Simulation summary

crystal; space group; functional; remark; energy of formation [eV per atom]; expt.
Sb2Se2Te; R-3m; rVV10; -; -0.18; -
WMoS4 (tungsten molybdenum sulfide); Amm2, orthorhombic; rVV10; -; -0.93; -
ZnGa4As4S; R3m, rhombohedral; GAM; -; -0.36; -
Ta-Al compound Ta3Al5; Cmmm, orthorhombic; DFT-LDA; -; -0.23; -
Ti2SiC; R3m; LAK; doubtful: it includes the strain energy of another functional's geometry; -0.73; -
Li2Ga2Se3Te; C2, monoclinic; optB88-vdW; doubtful: it includes the strain energy of another functional's geometry; -0.86; -
W-Rh compound W3Rh5; Amm2, orthorhombic; r2SCAN+SOC; doubtful: it includes the strain energy of another functional's geometry; -0.17; -
MgRhNi2C (magnesium rhodium nickel carbide); P4/mmm, tetragonal; SCAN; doubtful: it includes the strain energy of another functional's geometry; -0.18; -
Hf2V3Pt; R-3m; r2SCAN+D3(BJ); -; -0.48; -
hexagonal HfB2; -; r2SCAN+SOC; -; -1.07; formation enthalpy = -80 kcal/mol (298 K)
Pd-Au-In compound PdAuIn2; P4/mmm, tetragonal; vdW-DF3-opt2; -; -0.28; -
ZnAl2B6 (zinc aluminum boride); P6/mmm, hexagonal; DFT (r2SCAN); -; 0.05; -
RbInF2Cl2; P4/mmm; DFT (r2SCAN); -; -2.34; -
AlGa2NAs2; Imm2; DFT-LDA; -; -0.40; -
Pt-Zn-Ag compound PtZnAg2; P-6m2, hexagonal; r2SCAN+SOC; doubtful: it includes the strain energy of another functional's geometry; -0.04; -
La-Ti-Pd-Rh compound LaTi2PdRh; I4mm, tetragonal; hybrid DFT (HSE06); -; -0.66; -
Ca-Ag-Ga compound CaAg3Ga2; P6/mmm, hexagonal; hybrid DFT (HSE06); doubtful: it includes the strain energy of another functional's geometry; -0.23; -
3R-MoTe2; -; hybrid DFT (HSE06); doubtful: it includes the strain energy of another functional's geometry; -0.33; MoTe2 (P21/m): formation enthalpy = -84 kJ/mol (powder, 298.15 K, quoted from O'Hare and Hope)
Na2AlGaS4 (sodium aluminum gallium sulfide); I-4, tetragonal; DFT-LDA; -; -1.17; -
Pb3Zn2Se5 (lead zinc selenide); R3m, rhombohedral; r2SCAN+rVV10+SOC; -; -0.60; -
Cd2N2Se3S3; P1, triclinic; HSE06+D3(BJ); -; 0.16; -
Ti2SSe3; P-1; rVV10; -; -1.16; -
Sn7Pb; P-43m; SG4; -; 0.06; -
ScZn2Ge (scandium zinc germanide); P4/mmm, tetragonal; PET-MAD-S 1.6 (machine-learned potential); -; -0.44; -